First-principles data

Task: estimate the HSE06 result for Cl6 In1 Na2 Sc1 (space group R3, rhombohedral).
Answer: calculated bandgap energy 3.95 eV

Task: estimate the SCAN0 result for Fe3 Ge3 Hf1 Ru3 Ti2 (space group Imm2, orthorhombic).
Answer: calculated bandgap energy 2.48 eV

Q: What does WC give for Be2 Pb1 S3 (space group P-3m1, trigonal)?
A: The calculated bandgap energy is 0.00 eV.

Q: What does HSE06 give for Ca4 Pt1 (space group Pm-3m, cubic)?
A: The calculated bandgap energy is 0.00 eV.

Task: estimate the SOGGA result for ordered Ba0.5Sr0.5F (space group R-3m, rhombohedral).
Answer: calculated bandgap energy 0.00 eV

Q: What does HSE06 give for Cd1 Pb1 S3 Se1 Sn2 (space group Pm, monoclinic) (at the lattice parameters of PbGeSn2S3Se)?
A: The calculated bandgap energy is 0.00 eV.

Q: What does HSE06 give for Al7 Zr1 (space group Fm-3m, cubic)?
A: The calculated bandgap energy is 0.00 eV.

Task: estimate the r2SCAN+rVV10 result for Mn4 Sc1 Ti1 (space group F-43m, cubic) (remark: doubtful).
Answer: calculated bandgap energy 0.00 eV

Q: What does r2SCANh give for BaAgBiTe3 (space group P21/m)?
A: The calculated bandgap energy is 1.38 eV.

Q: What does PBEsol give for Eu2O2Se (space group P-3m1) (-2% uniaxial strain along [11-20])?
A: The calculated bandgap energy is 0.00 eV.

Q: What does DSH give for Hf1 O8 Si1 Ti2 (space group Imm2, orthorhombic)?
A: The calculated bandgap energy is 4.19 eV.

Task: estimate the HSE06 result for Ag1 Al7 (space group P2/m, monoclinic).
Answer: calculated bandgap energy 0.00 eV

Task: estimate the B1WC result for Cd2 Cs2 Po2 S1 (space group C2/m, monoclinic) (+3% axial strain along [001] at fixed cross-section).
Answer: calculated bandgap energy 1.74 eV

Q: What does r2SCAN give for WP2 (space group Cmc21) (+2% biaxial strain in the (001) plane)?
A: The calculated bandgap energy is 0.00 eV.
Experiment gives unstrained WP2 (Cmc21) a band gap of 0 eV (a metal, no gap).

Q: What does PBEsol give for Cl6 Cs1 Mo1 Na1 (space group P312, trigonal) (under biaxial strain of +2.4% in the (0001) plane)?
A: The calculated bandgap energy is 0.00 eV.

Q: What does rev-vdW-DF2 give for La3BiAs2 (space group Immm)?
A: The calculated bandgap energy is 0.00 eV.

Q: What does HISS give for Bi4 Cd1 Ga4 Te1 (space group R3m, rhombohedral)?
A: The calculated bandgap energy is 0.00 eV.

Task: estimate the DD-r2SCANH result for ordered AlTe0.5S0.5 (space group C2/m, monoclinic).
Answer: calculated bandgap energy 2.17 eV

Q: What does HSE06 give for Hf6 Ni1 Sb2 (space group P-62m, hexagonal)?
A: The calculated bandgap energy is 0.00 eV.

Task: estimate the HSE06 result for rock-salt BaO (space group Fm-3m) (+2.4% uniaxial strain along [001]).
Answer: calculated bandgap energy 3.25 eV
As measured, unstrained BaO (Fm-3m) has a band gap of 4.2 eV (single crystal).

Q: What does HSE06 give for Ba2 Ir1 O6 Zn1 (space group Fm-3m, cubic) (under 12 GPa) (remark: not the ground state)?
A: The calculated bandgap energy is 1.46 eV.

Task: estimate the PBEsol result for Br1 Cl3 Fr6 H2 (space group Cm, monoclinic) (under biaxial strain of +3% in the (100) plane, other dimensions fixed).
Answer: calculated bandgap energy 2.48 eV

Task: estimate the HSE06 result for baddeleyite-type NbNO (space group P2_1/c, monoclinic) (under biaxial strain of +0.5% in the (010) plane).
Answer: calculated bandgap energy 2.87 eV
As measured, NbNO (P21/c) has a band gap of 2.1 eV (film).

Task: estimate the HISS result for Pd3Au (space group I4/mmm) (at 2 GPa) (remark: doubtful: it relaxed to a cell whose proportions differ from the given one's by over 8%).
Answer: calculated bandgap energy 0.00 eV

Task: estimate the HSE06 result for Al1 Nb1 O6 Pb1 Sr1 (space group F-43m, cubic).
Answer: calculated bandgap energy 4.30 eV

Task: estimate the WC result for Be1 S4 Zn3 (space group P-43m, cubic).
Answer: calculated bandgap energy 2.64 eV

Q: What does SCAN+rVV10 give for La1 S4 Sc3 (space group Pm-3m, cubic) (under biaxial strain of +0.75% in the (001) plane)?
A: The calculated bandgap energy is 0.00 eV.

Task: estimate the HSEsol result for Hf1 Se6 Te2 Zr3 (space group P3m1, trigonal).
Answer: calculated bandgap energy 0.00 eV

Task: estimate the DSH result for Al1 Ba1 H1 Sn1 (space group P3m1, trigonal) (at the lattice parameters of SrAlSnH).
Answer: calculated bandgap energy 1.10 eV

Task: estimate the DD-RSH-CAM+SOC result for AgGaSnO4 (space group I-4) (on the lattice of AgScSnO4).
Answer: calculated bandgap energy 3.97 eV

Task: estimate the revTPSS result for C1 Ge1 Sn6 (space group P3m1, trigonal).
Answer: calculated bandgap energy 0.00 eV

Task: estimate the LDA result for Mo1 Ru3 (space group Pmmn, orthorhombic).
Answer: calculated bandgap energy 0.00 eV